Simulation summary

Within LDA, ordered Sn0.25Ge0.75O2 (space group Cmmm) is found to have a volume of 9.8 Å³/atom.

Ge-III was studied in GFN1-xTB (tight binding), where its volume equals 22.4 Å³/atom. As measured, it has a volume of 20.45 Å³/atom (diffraction).

Within r²SCAN+rVV10, InBNAs (space group Amm2) is found to have a volume of 19.4 Å³/atom.

Zr2Pt2GeSn (space group R3m) was studied in SevenNet-0 (machine-learned potential), where its volume equals 21.1 Å³/atom.